Simulation summary

When K2CdGeTe4 (I-4) is calculated with DD-RSH-CAM, the theoretical band gap is 2.2 eV.

When Sn3Si5GeC3 (Cm) (-3% biaxial strain in the (001) plane) is calculated with r2SCAN meta-GGA, the theoretical band gap is 0.0 eV.

We ran HSE06 hybrid DFT on Ti6GaSi (Pm-3) and found that its theoretical band gap is 0.0 eV.

When SnPb2CGe2 (I-4m2) is calculated with PBEsol+D3(BJ), the theoretical band gap is 0.0 eV.

When NaMg2AlTe4 (I-42m) (at 1.5 GPa) is calculated with r2SCAN meta-GGA (remark: doubtful: it relaxed to a cell whose proportions differ from the given one's by over 8%), the theoretical band gap is 2.9 eV.

In experiments on Cu0.75Ni0.25 (alloy, Fm-3m), the band gap is 0 eV (metallic, no gap). We ran AM05 on NiCu3 (Pmmm) and found that its theoretical band gap is 0.0 eV.

When Ca2ZrSnN4 (P2/m) is calculated with HSE12s, the theoretical band gap is 2.3 eV.

We ran HSE06 hybrid DFT on Ta2CO (P3m1) and found that its theoretical band gap is 0.0 eV.

In experiments on In2S3 (β, I41/amd), the band gap is 2.0 eV. When In2S3 (Pbcn) is calculated with DFT (PBEsol), the theoretical band gap is 0.4 eV.

We ran r2SCANh on RbK2Nb3O9 (P3m1) and found that its theoretical band gap is 3.6 eV.

Measurements on Ga2O3 (C2/m) at ambient pressure find a band gap of 4.9 eV (bulk). When Ga2O3 (R-3) (at 9 GPa) is calculated with r2SCAN meta-GGA, the theoretical band gap is 3.9 eV.

When Sc2GeTe4 (R-3m) is calculated with MN12-SX, the theoretical band gap is 0.0 eV.

In the lab, In (I4/mmm) shows a band gap of 0 eV (a metal, no gap). When In (P6_3/mmc) (started as P63/mmc) is calculated with HSE06 hybrid DFT, the theoretical band gap is 0.0 eV.

We ran GW (G0W0 from HSE06) on SrMg2TeO6 (R-3) (at 5 GPa) and found that its theoretical band gap is 6.6 eV.

When WRu4Al3 (I4/mmm) (-2.25% uniaxial strain along [100]) is calculated with HSE06 hybrid DFT, the theoretical band gap is 0.0 eV.

When MgZn3S2Se2 (R3m) is calculated with CAM-B3LYP+SOC, the theoretical band gap is 5.1 eV.